Computed values

When EuAl2GaSi (I4mm) is calculated with PBEsol, the magnetic moment is 1.4 Bohr magnetons per atom.

When ZrAuGe<sub>2</sub> (#123) is calculated with optB88-vdW, the density of states within about 0.2 eV of the Fermi energy is 0.420 states/eV per atom.

When CsNaS2 (Imm2) is calculated with PBEsol, the E<sub>form</sub> is -0.8 eV/atom.

When WNi<sub>2</sub>Al (#123) is calculated with LDA, the density of states within about 0.2 eV of the Fermi energy is 0.851 states/eV per atom and the mean Fermi speed is 3.693 10⁵ m/s.

We ran r2SCAN on MgHg<sub>2</sub>Zn<sub>2</sub>Se<sub>5</sub> (#119) and found that its E<sub>form</sub> is -0.7 eV/atom.

When Mg<sub>2</sub>GaSi (#38) (-2.25% uniaxial deformation along [100], cell otherwise fixed) is calculated with HSE06, the density of states within about 0.2 eV of the Fermi energy is 0.151 states/eV per atom, the mean Fermi speed is 10.69 10⁵ m/s, the strain-induced change in total energy is 4.397 meV/atom and the uniaxial stress (+ tensile, − compressive) is -3.333 GPa.

When Na<sub>3</sub>RbAg<sub>2</sub>Bi<sub>2</sub> (#6) is calculated with HSE06, the E<sub>form</sub> is -0.3 eV/atom.

We ran r²SCAN+D3(BJ)-ATM on Li<sub>2</sub>ZnSiS<sub>4</sub> (#82) and found that its average high-frequency dielectric constant is 4.364, its long-wavelength index of refraction (isotropic average) is 2.089 and its n<sub>e</sub> − n<sub>o</sub> is 0.055.

We ran PET-OMAD-S+D3(BJ) (machine-learned potential) on AgCuIn2S2Te2 (C2) and found that its volume is 26 Å³ per atom.

When Y2ZnIn (P4/mmm) is calculated with MACE-MPA-0 (machine-learned potential), the volume is 25 Å³ per atom.

We ran PBEsol on LiAg<sub>4</sub>Br<sub>5</sub> (#87) and found that its calculated E<sub>g</sub>^dir is 1.861 eV.

When ZrPd<sub>2</sub>Au (#139) is calculated with PET-OMat-S (machine-learned potential), the volume is 17 Å³ per atom.

When GeSn<sub>3</sub> (#67) is calculated with HSE06, the volume is 34 Å³ per atom.

We ran r2SCAN on Sc3C2 (R-3c) and found that its density of states within about 0.2 eV of the Fermi energy is 0.650 states/eV per atom.

When Ba<sub>2</sub>SrBr<sub>6</sub> (#189) is calculated with PET-MAD-S 1.6 (machine-learned potential), the E<sub>form</sub> is -2.6 eV/atom.

When Sn<sub>2</sub>OFI (#67) is calculated with SG4, the harmonic mean of the directional hole effective masses is 1.093 m0.

When CdI2-type SiS2 (P-3m1) is calculated with r²SCAN+D3(BJ), the volume is 18 Å³ per atom. As measured, SiS2 (I-42d) has a volume of 21.34 Å³/atom (diffraction).

When Zr6Ti4AgPd (I4/mmm) is calculated with PET-MAD-S 1.6 (machine-learned potential), the volume is 20 Å³ per atom.

We ran PBEsol on Sc3Au2Sn3 (P-62m) and found that its lowest optical-branch frequency at the BZ center (negative for an imaginary mode) is 69.69 cm-1.

When Ta<sub>2</sub>MoN<sub>3</sub> (#155) (+1% strain applied along the [0001] axis) is calculated with r²SCAN+SOC, the volume is 11 Å³ per atom.

We ran PET-MAD-S 1.6 (machine-learned potential) on Mg<sub>4</sub>ZnO<sub>5</sub> (#87) (remark: without LO-TO splitting) and found that its highest phonon wavenumber at q = 0 (without LO–TO splitting) is 530 cm-1.

When V<sub>7</sub>Cr (#139) is calculated with PET-MAD-S 1.6 (machine-learned potential), the volume is 13 Å³ per atom.

When zirconium ditelluride (#166) is calculated with LDA, the lowest optical-branch frequency at the BZ center (negative for an imaginary mode) is 99.66 cm-1.

When AgCNS (#160) (+0.5% strain applied along the [1-100] axis) is calculated with r2SCAN, the mean lateral strain ε<sub>lat</sub> is -0.204 %.